Calculated properties

tetragonal SrC2 [I4/mmm]; revPBE+D3; formation energy from the elements: 0.00 eV atom⁻¹ [observed: formation enthalpy = -18 kcal/mol (298 K)]
YNiSb [F-43m]; MS2; mean atomic volume: 20.8 Å3/atom [observed: volume = 20.96 Å³/atom (diffraction)]
Ag2MoI4O14 [C2/c]; DFT-HSE06; lattice parameter a: 12.709 Å; lattice parameter b: 5.818 Å; cell length c: 17.729 Å; β angle: 99.02 deg
monoclinic copper germanium sulfide; OFR2; bulk modulus B: 82 GPa
Tl2SnS3 [C2/m], geometry from r2SCAN plus rVV10 nonlocal correlation; PBE0; computed VBM–CBM gap: 2.04 eV [observed: band gap = 1.44 eV (indirect)]
Ba(IO3)2·H2O [C2/c]; DFT-HSE06; mean atomic volume: 15.4 Å3/atom [observed: volume = 14.91 Å³/atom (diffraction)]
Bi2CdS4 [C2/m], on the r2SCAN+rVV10 structure; r2SCAN0; computed VBM–CBM gap: 2.80 eV
blythite (Mn5Si3O12); RPBE; mean atomic volume: 11.0 Å3/atom [observed: volume = 10.40 Å³/atom (diffraction)]